[PBEsol] O4 Pd1 Te1 (space group No. 15): elastic-constant Debye temperature TD = 258.8 K
[HSE06] ordered Mg0.5Cd0.5Se0.5S0.5 (space group No. 109): mass per unit volume = 5.036 g cm⁻³, mean NN distance = 2.650 angstrom, a-axis lattice constant = 5.461 angstrom, lattice constant c = 10.96 angstrom, average distance d_avg from S to the 6 nearest atoms = 2.703 angstrom, average distance d_avg from Se to the 6 nearest atoms = 2.768 angstrom
[GW (G0W0 from r2SCAN)] Sn4GeS4Se6 (space group P3m1): computed lowest direct bandgap = 1.244 eV
[HISS] BaNiO3 (space group P63mc), +3% uniaxial strain along [11-20]: computed Eg = 3.73 eV
[PET-OMat-S (machine-learned potential)] Nb1 Ni5 (space group No. 216), pressure: 4 GPa: lowest ω_opt(Γ) (< 0 if imaginary) = 77.75 cm-1
[LDA] Cu3Au-type MnNi3: net magnetic moment μ = 1.13 μB/atom [experiment: saturation moment per atom 1.015 μB (ordered, annealed 3 weeks at 470 C, extrapolated to infinite field and 0 K, specific magnetization)]
[MACE-MPA-0+D3(BJ) (machine-learned potential)] Be1 Cd2 O3 (space group No. 44), (001) in-plane biaxial strain of -2.4%: lowest ω_opt(Γ) (< 0 if imaginary) = 59.41 cm-1
[r2SCAN] Ag3 Ca2 Sn1 (space group No. 166): heat of formation = -0.36 eV per atom
[PBEsol] rhombohedral barium metatitanate, +1.6% biaxial strain parallel to (11-20), zero out-of-plane strain: lowest ω_opt(Γ) (< 0 if imaginary) = 147.4 cm-1, average high-frequency dielectric constant = 5.700, directionally averaged long-wavelength refractive index = 2.387 [experiment: unstrained BaTiO3 (P4mm): refractive index 2.39 (single crystal, wavelength not explicitly stated); unstrained BaTiO3 (tetragonal perovskite, P4mm): electronic permittivity 5.3 (single crystal, ellipsometry)]
[PET-MAD-S 1.6 (machine-learned potential)] Ac1 Cs2 La1 S1 Se3 (space group No. 6): G_VRH = 20.26 GPa, Young's modulus E in the Hill approximation = 50.70 GPa, maximum phonon frequency at Γ (simulation cell) = 202.7 cm-1, excess enthalpy over a mechanical mixture of P2/m Cs2AcLaS4 and P2/m Cs2AcLaSe4 = 6.899 meV per atom, Poisson's ratio (Voigt–Reuss–Hill average) = 0.251, polycrystalline P-wave velocity = 3.434 km s⁻¹
[PBEsol] AuPO4 (gold(III) phosphate) (space group No. 15) (remark: without LO-TO splitting): highest optical phonon frequency at Γ = 1059 cm-1
[PBEsol] MgCdZnO3 (space group P63mc): mean atomic volume = 13.2 Å3/atom
[r2SCAN] Al1 Au1 Li1 Y1 (space group No. 216): mean atomic volume = 18.4 Å3/atom
[PET-MAD-S 1.6 (machine-learned potential)] ordered GaP0.8Sb0.2 (space group No. 44), +1% biaxial strain parallel to (100), zero out-of-plane strain: lowest ω_opt(Γ) (< 0 if imaginary) = 63.89 cm-1
[PBEsol] ordered Sn0.25Ge0.75S0.5Se0.5 (space group No. 160), pressure: 6 GPa: a-axis lattice constant = 3.812 angstrom, lattice constant c = 37.66 angstrom, mass per unit volume = 5.871 g cm⁻³, mean NN distance = 2.658 angstrom, shortest Sn–X distance (X in the first shell) = 2.747 angstrom, maximum first-shell Sn–neighbour separation r_max = 2.747 angstrom
[PET-OMAD-S (machine-learned potential)] AlSb (space group F-43m): mean atomic volume = 29.1 Å3/atom [experiment: volume 28.86 Å³/atom (diffraction)]
[TM] FeIr3 (space group P4/mmm), +1.2% biaxial strain in the (110) plane: net magnetic moment μ = 0.00 μB/atom
[PBEsol] Cu6 Nb1 Ti1 (space group No. 123): lowest ω_opt(Γ) (< 0 if imaginary) = -66.71 cm-1
[mBEEF] Mo1 Pt4 (space group No. 87), (001) in-plane biaxial strain of +1%: computed Eg = 0.00 eV
[optB86b-vdW] Cs2 Se4 Sr1 Zn2 (space group No. 12) (remark: doubtful: it includes the strain energy of another functional's geometry): heat of formation = -1.25 eV per atom
[PBEsol] ordered VZr0.5Ti0.5N2 (space group No. 65) (remark: not the ground state; doubtful): average DOS within approximately ±0.2 eV of the Fermi level = 0.668 states/eV per atom, G_VRH = 172.2 GPa, Young's modulus E in the Hill approximation = 434.0 GPa, Poisson's ratio (Voigt–Reuss–Hill average) = 0.260, polycrystalline P-wave velocity = 9.084 km s⁻¹, speed of sound (shear waves, polycrystal) = 5.171 km s⁻¹
[PBEsol] Au2 Mo1 Zr3 (space group No. 123): electrical resistivity at 300 K = 56.0 uOhm cm
[rVV10] F1 Ru1 Te1 (space group No. 156): mean atomic volume = 19.1 Å3/atom
[PBEsol+DMFT] Se1 Te1 V1 (space group No. 10): largest long-lived d-shell local moment in the paramagnetic state = 1.016 Bohr magnetons, instantaneous d-shell moment (maximum over sites) = 2.077 Bohr magnetons, quasiparticle mass enhancement = 1.828
[PBEsol+D3(BJ)] Bi1 Br6 Cs1 Li2 (space group No. 148), (10-10) in-plane biaxial strain of +1%: computed lowest direct bandgap = 3.374 eV
[AM05] Sr2AlO3H (space group I4mm): orientationally averaged effective hole mass (harmonic average) = 1.213 m_0
[r2SCAN] Li5 Mn1 (space group No. 65) (remark: not the ground state): heat of formation = 0.11 eV per atom
[r2SCAN] Sr2SbI (space group R-3m): conduction-band effective mass = 0.40 m_0
[r2SCAN+rVV10] Ba3 O4 Sn1 (space group No. 139): average DOS within approximately ±0.2 eV of the Fermi level = 0.164 states/eV per atom
[DD-r2SCANH] NaO (disodium peroxide) (space group No. 187): computed lowest direct bandgap = 6.562 eV
[optB88-vdW] Ba2 Ge1 I6 (space group No. 166): orientationally averaged effective hole mass (harmonic average) = 1.465 m_0, G_VRH = 6.92 GPa, Young's modulus E in the Hill approximation = 18.44 GPa, elastic stiffness constant C11 = 28.34 GPa, elastic stiffness constant C12 = 12.67 GPa
[PBEsol] ordered Mg0.25Hg0.25Zn0.5Se (space group No. 115): orientationally averaged effective hole mass (harmonic average) = 0.204 m_0, G_VRH = 20.02 GPa, Young's modulus E in the Hill approximation = 53.73 GPa, elastic stiffness constant C11 = 89.35 GPa, elastic stiffness constant C12 = 30.77 GPa